DFT (r2SCAN) run on Co2PdAu6 in C2/m, monoclinic finished: bulk modulus = 154 GPa
DFT-PBEsol run on Ta4Cr3WN4 in I4mm finished: bulk modulus = 329 GPa
DFT (r2SCAN) run on Sc2ZrNiCu2Al3 in Amm2, orthorhombic finished: bulk modulus = 118 GPa
PET-OMat-S (machine-learned potential) run on Sc3Hf5P8 in R-3m, rhombohedral finished: bulk modulus = 124 GPa
MACE-MPA-0+D3(BJ) (machine-learned potential) run on BaPdO3 in C2/m finished: bulk modulus = 69 GPa
PET-OMAD-S (machine-learned potential) run on Ba3Ag2Zn4 in C2/m, monoclinic finished: bulk modulus = 34 GPa
MACE-MPA-0 (machine-learned potential) run on V2Co2Au in P4/mbm finished: bulk modulus = 176 GPa
DFT-PBEsol run on Cs3KAg2Sb2 in Pm finished: bulk modulus = 16 GPa
DFT-PBEsol run on CsRbO in R3m, rhombohedral finished: bulk modulus = 6 GPa
DFT-PBEsol run on La2Au2Al in P4/mbm, tetragonal finished: bulk modulus = 77 GPa
EAM (force field) run on TaNi2Au in Fmmm, orthorhombic finished: bulk modulus = 157 GPa
DFT-PBEsol run on Ta2VMo3 in P4/mmm, tetragonal finished: bulk modulus = 244 GPa
rVV10 run on VSn2S6 in R-3, rhombohedral finished: bulk modulus = 41 GPa
hybrid DFT (HSE06) run on Sc2CoRh3Sn2 in Fmmm finished: bulk modulus = 165 GPa
DFT (r2SCAN) run on Fe9Al2Ga in P-3m1, trigonal finished: bulk modulus = 169 GPa
PET-OMat-S (machine-learned potential) run on HfSb in P213 finished: bulk modulus = 107 GPa
PET-OMAD-S (machine-learned potential) run on Zr2Rh2Au in P4/mbm finished: bulk modulus = 166 GPa
PET-OMat-S (machine-learned potential) run on ordered InP0.75Sb0.25 in R3m, rhombohedral finished: bulk modulus = 50 GPa
MACE-MPA-0 (machine-learned potential) run on LaRuIrGa2 in I-4m2, tetragonal finished: bulk modulus = 95 GPa
DFT-PBEsol run on La6GeSe5 in C2/m, monoclinic finished: bulk modulus = 73 GPa
PET-OMat-S (machine-learned potential) run on MgPt4Zn2Ge in P4/mmm, tetragonal finished: bulk modulus = 153 GPa
DFT (r2SCAN) run on Fe2Co3PtNi2 in Cmmm, orthorhombic finished: bulk modulus = 205 GPa
DFT (r2SCAN) run on Ti3AlC in Pm-3m finished: bulk modulus = 163 GPa [measured: bulk modulus 140.4 GPa (powder)]
SevenNet-0 (machine-learned potential) run on YAgS2 in P2/m finished: bulk modulus = 49 GPa
DFT-PBEsol run on Ti5MoCu2 in I4/mmm, tetragonal finished: bulk modulus = 143 GPa
PET-OMat-S+D3(BJ) (machine-learned potential) run on Ga5Al3Se7S in P3m1 finished: bulk modulus = 31 GPa
MACE-MPA-0 (machine-learned potential) run on YMnSiN in P4/nmm, tetragonal finished: bulk modulus = 137 GPa
hybrid DFT (HSE06) run on CdZn2SSe2 in Cm, monoclinic finished: bulk modulus = 61 GPa
DFT (r2SCAN) run on ordered Rb2Se0.5Te0.5 in R-3m, rhombohedral finished: bulk modulus = 14 GPa
DFT-PBEsol run on VPd5Au2 in I4/mmm, tetragonal finished: bulk modulus = 202 GPa
Stillinger-Weber (force field) run on wurtzite CdTe in P63mc, hexagonal finished: bulk modulus = 43 GPa [measured: CdTe (zincblende, F-43m): bulk modulus 44.5 GPa]
SevenNet-0 (machine-learned potential) run on BaH2TeO2F4 in Pmn21 finished: bulk modulus = 37 GPa